{"compound": "B8 MgTe", "system": "(0001) in-plane biaxial strain of +1%", "method": "TPSSh", "calculated VBM–CBM gap [eV]": 1.5, "expt.": "unstrained MgTe (F-43m): band gap 3.5 eV (quoted in the Experimental column of Table 1)"}